DFT results

1. Co2FeGa0.5Si0.5 [Fm-3m, #225], randomly mixed alloy: r²SCAN volume 11.2 Å³ per atom
2. Ta2NiS4 [P-3m1]: r²SCAN+rVV10 volume 16.5 Å³ per atom
3. CuIn0.125B0.875S2 [I-42d], random alloy: r²SCAN volume 14.9 Å³ per atom
4. Sc5AsSe4 [Immm]: r²SCAN volume 20.4 Å³ per atom
5. SrZr0.75Hf0.25O3 [Pnma, #62], randomly mixed alloy: r²SCAN volume 13.8 Å³ per atom
6. Sc2S2.25Se0.75 [Fddd], random alloy: r²SCAN volume 22.1 Å³ per atom
7. Mn0.5Rh0.5Sn2 [I4/mcm, #140], randomly mixed alloy: r²SCAN volume 20.4 Å³ per atom
8. Cs2MnVS4 [Fddd]: r²SCAN+rVV10 volume 29.9 Å³ per atom
9. Al2CoMn [P4/mmm, #123]: r²SCAN volume 12.4 Å³ per atom
10. VPS4 [C2/m, #12]: r²SCAN+rVV10 volume 18.3 Å³ per atom
11. PdBa2P3 [P2_1/c, #14]: r²SCAN+rVV10 volume 24.8 Å³ per atom
12. Te0.867S0.133 [P3121], random alloy: r²SCAN+rVV10 volume 33.0 Å³ per atom
13. CaV0.375Zr0.625O3 [Pnma, #62], randomly mixed alloy: r²SCAN+U volume 12.2 Å³ per atom
14. SbAs [R3m]: r²SCAN+rVV10 volume 25.9 Å³ per atom; vs measured: SbAs (R-3m): volume = 25.35 Å³/atom (diffraction)
15. MgTi0.75Ge0.25O3 [R-3, #148], randomly mixed alloy: r²SCAN volume 10.1 Å³ per atom
16. Mg2Si2As3P [C2]: r²SCAN volume 22.7 Å³ per atom
17. Y4Ba3O9 [R32, #155]: r²SCAN volume 17.1 Å³ per atom
18. WC-type ZrSe: r²SCAN volume 20.1 Å³ per atom
19. aluminum monosulfide (AlS) [C2/m, #12]: r²SCAN+rVV10 volume 22.9 Å³ per atom
20. RhGeS3 [P2_1/m, #11]: r²SCAN+rVV10 volume 18.3 Å³ per atom
21. V2GaO5 [P-1, #2]: r²SCAN volume 10.2 Å³ per atom
22. PrOsPO [P4/nmm]: r²SCAN volume 17.2 Å³ per atom
23. Pb0.857Cd0.143Te [Fm-3m, #225], randomly mixed alloy: r²SCAN+rVV10 volume 33.2 Å³ per atom
24. Cd0.75Zn0.25Se [P63mc], random alloy: r²SCAN+rVV10 volume 26.8 Å³ per atom
25. Mn2Nd2BaO7 [I4/mmm, #139]: r²SCAN+U volume 13.1 Å³ per atom
26. RhPdSe4 [P2/m, #10]: r²SCAN+rVV10 volume 19.7 Å³ per atom
27. MgCr3(SO4)6 [R3]: r²SCAN volume 12.4 Å³ per atom
28. Nb8PtS20 [C2/m, #12]: r²SCAN+rVV10 volume 19.8 Å³ per atom
29. Si0.373Ge0.627 [Fd-3m, #227], randomly mixed alloy: r²SCAN volume 21.7 Å³ per atom
30. 2H-molybdenum disulphide [P6_3/mmc, #194]: r²SCAN+rVV10 volume 18.1 Å³ per atom; vs measured: volume = 17.86 Å³/atom (diffraction)
31. AlPdBa2 [R3m, #160]: r²SCAN+rVV10 volume 38.2 Å³ per atom
32. Bi2Te0.333Se2.667 [R-3m], random alloy: r²SCAN+rVV10 volume 29.8 Å³ per atom